compound; space group; system; measured; theory; remark; result
magnesium metagermanate ilmenite; -; [0001] axis strained uniaxially by -2%; unstrained MgGeO3 (R-3): volume 9.67 Å³/atom (diffraction); WC; -; average volume per atom 9.9 Å^3/atom
Ca-Pd-In compound Ca2PdIn; P4/mmm; -; -; rev-vdW-DF2; -; ΔE_f -0.56 eV atom⁻¹
ordered In0.2Al0.8N; Imm2; (001) plane strained biaxially by -2%; In0.2Al0.8N (alloy, P63mc): band gap 4.44 eV (film, in the basal plane, 300 K, spectroscopic ellipsometry); HSE06; -; calculated bandgap energy 3.43 eV
magnesium silver tin selenide MgAg2SnSe4; I-42m; -; -; CAM-B3LYP; -; calculated min. direct gap 3.585 eV
hafnium platinum sulfide HfPt3S8; P-3m1; -; -; r2SCAN+D3(BJ); -; average volume per atom 19.5 Å^3/atom
mercury lead chloride HgPbCl6; R-3; -; -; r2SCAN+D3(BJ); -; average volume per atom 26.0 Å^3/atom
AgSbAs2; I-42d; -; -; r2SCAN+D3(BJ); -; calculated bandgap energy 0.00 eV
silver bismuth fluoride AgBiF4; P4/mmm; -; -; PBEsol; doubtful; m_h* (harmonic average over directions) 4.674 m_0
Co-Au-Bi compound CoAuBi3; P21/m; (001) plane strained biaxially by -1%; -; r2SCAN; without LO-TO splitting; ω_max(Γ) 239 cm^-1
GdHAt2; P63/mmc; -; -; rVV10+SOC; -; magnetic moment per atom 1.74 μB/atom
CsNa2BiBr6; R3; -; -; PBEsol; without LO-TO splitting; ω_max(Γ) 167 cm^-1
Ta-Mo-Ni compound Ta2Mo3Ni; R-3m; -; -; EAM (force field); doubtful: it relaxed to a cell whose proportions differ from the given one's by over 8%; "elastic modulus C44 69.42 GPa; highest phonon frequency at q = 0 for the cell used in the calculation 345.2 cm^-1; Voigt-Reuss-Hill Poisson ratio ν_VRH 0.338; longitudinal wave velocity of the polycrystalline aggregate 4.876 km/s; v_t (polycrystal) 2.413 km/s; Debye characteristic temperature from elastic data 317.4 K"
KRbNa2Se2; P4mm; -; -; r2SCAN; -; electron effective mass 0.27 m_0
Mg2Sn2PAs3; C2; -; -; optB86b-vdW; -; ΔE_f -0.31 eV atom⁻¹
RbScGeBr3Cl3; P1; -; -; r2SCAN; -; "lowest optical phonon frequency at Γ (imaginary shown as negative) 20.82 cm^-1; one-third of the trace of the high-frequency dielectric tensor 3.279; mean long-wavelength refractive index 1.811"
Li2InAlSeS3; P1; -; -; LDA; -; average volume per atom 21.0 Å^3/atom
ZrRu3B; Pm-3m; on the lattice of TaRu3B; -; PBEsol; -; "electron-phonon coupling constant λ 0.220; electron mean free path (EMFP) at 300 K 15.45 nm"
zirconium trisulphide (ZrS3); P21/m; [010] axis strained uniaxially by +3%; unstrained ZrS3 (P21/m): band gap 1.91 eV; HSE06+D3(BJ); -; calculated bandgap energy 2.04 eV
cadmium zinc sulfide CdZn2S3; I-4m2; (001) plane strained biaxially by +2.25%; -; r2SCAN; -; average volume per atom 21.7 Å^3/atom
Sr2ZrO3F2; P4/nmm; -; -; SevenNet-l3i5 (machine-learned potential); without LO-TO splitting; ω_max(Γ) 711 cm^-1
hexagonal tungsten monocarbide; -; (11-20) plane strained biaxially by +3%; -; AM05; -; lowest optical phonon frequency at Γ (imaginary shown as negative) 518.5 cm^-1
TiSi3O8; C2/m; -; -; LDA; -; average volume per atom 8.3 Å^3/atom
Ti2MoWGe4Si4; C222; -; -; PBEsol; -; lowest optical phonon frequency at Γ (imaginary shown as negative) 113.7 cm^-1
vanadium nickel carbide VNiC; P-62m; -; -; LDA+SOC; -; magnetic moment per atom 0.00 μB/atom